InGaAl₄N₆ (space group Cm), biaxial ε∥ = +0.8%, (100) plane / GGA-PBEsol / calculated band gap 2.40 eV
Cd₂SSe (space group P3m1), -3.6% biaxial (0001) strain at constant perpendicular cell length / PBE+D3(BJ) / strain energy Es 32.44 meV/atom / average in-plane stress (tensile positive) -5.074 GPa
HfNbO4 (space group P-4m2), on the lattice of HfTiO4 / GGA-PBEsol / near-Fermi-level density of states (DOS, window half-width ≈ 0.2 eV) 0.666 states/eV per atom
In₃GaAl₂N₆ (space group Cm) / HSE06@PBE / calculated Eg^dir 1.970 eV
Pb₂NbHfO₆ (space group P4/mmm) / SevenNet-l3i5 (machine-learned potential) / E_f -2.23 eV atom⁻¹
YScAlN₃ (space group Imm2) / r²SCAN / calculated band gap 0.96 eV
EuClI (space group Pnma) / PBE+U / cell volume per atom 31.5 A^3/atom
GeBiSbSe₄ (space group I4̄m2), at a pressure of 3 GPa / GGA-PBEsol / cell volume per atom 25.1 A^3/atom
ZrTiN (space group Cmmm) / GGA-PBE / distance from N to its farthest first-shell neighbor 2.249 angstrom
Li₅TaO₅ (space group C2/m), uniaxial strain ε = -1.6% along [100] / optB88-vdW / average electron effective mass 0.97 m0
Ta₂TiAl₉ (space group Fmmm) / GGA-PBE / theoretical density 5.653 g/cm³ / average nearest-neighbor distance ⟨dNN⟩ 2.715 angstrom / unit cell dimension a 5.451 angstrom / lattice constant b 8.604 angstrom / unit-cell parameter c 16.35 angstrom / mean Ti-site bond distance (CN = 12) 2.828 angstrom
Hf₂ZrTiO₈ (space group Pmm2), +2% biaxial (001) strain at constant perpendicular cell length / GGA-PBE / hole conductivity effective mass (directional harmonic mean) 2.886 m0 / average in-plane stress (tensile positive) 4.821 GPa
anatase-type tin(IV) oxide / GGA-PBEsol / hole conductivity effective mass (directional harmonic mean) 3.327 m0
Mg₃Zn₂S₅ (space group I4/mmm) / GGA-PBEsol (remark: doubtful) / mean electronic dielectric constant ε∞ 7.411 / polarization-averaged long-wavelength refractive index 2.722
Fe₃Pb (space group Fm3̄m) / GGA-PBEsol / near-Fermi-level density of states (DOS, window half-width ≈ 0.2 eV) 0.958 states/eV per atom / mean Fermi speed 3.031 10⁵ m/s / spin polarisation near the Fermi level -49.68 % / highest spin magnetic moment among all atomic sites 2.630 Bohr magnetons
PbSb₂Te₄, isolated sheet / HSE03 / electron affinity χ 4.23 eV
Ga₅AlN₃Sb₃ (space group Pm) / GGA-PBE / near-Fermi-level density of states (DOS, window half-width ≈ 0.4 eV) 0.134 states/eV per atom
InScO₃ (space group R3̄) / LDA / cell volume per atom 11.7 A^3/atom
MoTaS₄ (space group P6̄m2) / GGA-PBE (remark: doubtful: it includes the strain energy of another functional's geometry) / E_f -1.00 eV atom⁻¹
YAlSc₈Ga₂N₁₂ (space group C2/m) / PET-OMat-S (machine-learned potential) / E_f -1.51 eV atom⁻¹
Sr₂PbNbO₆ (space group P4/mmm) / SevenNet-l3i5 (machine-learned potential) (remark: without LO-TO splitting) / highest Γ-point phonon frequency 610 1/cm
silicon(IV) selenide (SiSe₂) (space group P6₃/mmc) / PBEsol+D3 / E_f -0.03 eV atom⁻¹ [experiment: SiSe2 (Ibam): formation enthalpy -180 kJ/mol (298 K, thermochemical tables)]
α-aluminium trifluoride (space group R3̄c) / SCAN / calculated band gap 8.73 eV [experiment: band gap 11.0 eV (approximate value)]
Ga₅PAs₄ (space group R3m), biaxial ε∥ = -1%, (0001) plane / SevenNet-l3i5 (machine-learned potential) / cell volume per atom 22.8 A^3/atom